Calculated properties

* SiGe3O8 (Immm, No. 71): HSE06@PBE computed smallest direct gap 4.180 eV
* GeSi3O8 (C2), +2% biaxial strain in the (001) plane: PBEsol hole mass (harmonic mean over directions) 2.299 m_e
* PtTe (R-3m, No. 166), +1% biaxial strain in the (0001) plane: PBEsol density of states within about 0.2 eV of the Fermi level 0.491 states/eV per atom, mean Fermi velocity 7.966 10⁵ m/s
* ScBiO3 (R3m, No. 160): HSE06 computed band gap 4.14 eV
* monoclinic BiBaO3 (C2/m, No. 12): revTPSS volume 16.7 Å³ per atom [experiment: volume 16.35 Å³/atom (diffraction)]
* Ag2S (Cmcm, No. 63), -1.5% biaxial strain in the (001) plane, other dimensions held: PBEsol (remark: without LO-TO splitting) highest zone-center phonon frequency 291 cm⁻¹
* VCuSr3O6 (R-3c, No. 167): PBE+U computed gap between filled and empty bands at the mesh's k-points, which can be wider than the band gap (0 if under 0.1 eV) 0.74 eV
* RbKAu2 (Fm-3m), at 1 GPa: PBEsol lattice constant a 7.774 Å, density 7.329 g/cm³, mean distance to the nearest neighbour 3.366 Å, shortest distance from K to its first shell of neighbours 3.366 Å, longest distance from K to its first shell of neighbours 3.366 Å, change in volume -4.920 %
* HfTi6N7 (I4/mmm), +2% biaxial strain in the (001) plane, other dimensions held: PBEsol density of states within about 0.4 eV of the Fermi level 0.425 states/eV per atom, energy relative to the unstrained cell 16.74 meV/atom, mean in-plane stress, positive in tension 13.20 GPa
* Si4C (Imma): LDA formation energy 0.49 eV per atom
* MnSrGe2O7 (Cmcm, No. 63): r2SCAN largest spin moment on one atom 2.520 μB
* MoFeAs2 (Pmn21, No. 31): PET-OMat-S (machine-learned potential) volume 15.5 Å³ per atom
* monoclinic WO3 (P21/c), +1% biaxial strain in the (001) plane: PBEsol energy relative to the unstrained cell 0.678 meV/atom, mean in-plane stress, positive in tension 1.067 GPa
* Ni3PdGe2Si2 (Pm, No. 6), +2% biaxial strain in the (001) plane: PBE longest distance from Ge to its first shell of neighbours 2.821 Å, strain normal to the (001) plane -2.345 %
* Ru6LaDyC4 (P6/mmm, No. 191), +2.4% biaxial strain in the (11-20) plane: r2SCAN computed band gap 0.00 eV
* V3PbO8 (Cmmm, No. 65): MACE-MPA-0 (machine-learned potential) (remark: without LO-TO splitting) highest zone-center phonon frequency 714 cm⁻¹
* Ga2Sc5N7 (R-3m, No. 166): PET-OMat-S (machine-learned potential) formation energy -1.40 eV per atom
* Zn2MgO3 (Cm, No. 8), -1% uniaxial strain along [010]: HSE06@PBE computed smallest direct gap 3.135 eV [experiment: Zn2MgO3 (alloy, P63mc): band gap 3.99 eV (film, optical transmission)]
* Hf2GeSiO8 (I-4, No. 82), -0.8% biaxial strain in the (001) plane: PBEsol mean in-plane stress, positive in tension -4.153 GPa
* Sc2MnNi20C6 (Fm-3m): PBE largest spin moment on one atom 3.330 μB
* enargite-type Cu3PS4: r2SCAN (remark: doubtful) mean electron effective mass 0.66 electron masses
* Co3Ti3GeSi2 (P-62m, No. 189), -0.8% biaxial strain in the (0001) plane: PW91 density of states within about 0.2 eV of the Fermi level 0.741 states/eV per atom
* Ag5FCl4 (I4/mmm, No. 139): rev-vdW-DF2 computed smallest direct gap 1.195 eV
* Sn2CO2, sheet, +6% biaxial strain in its plane: PBEsol lowest optical phonon at the zone centre (negative if imaginary) 114.8 cm⁻¹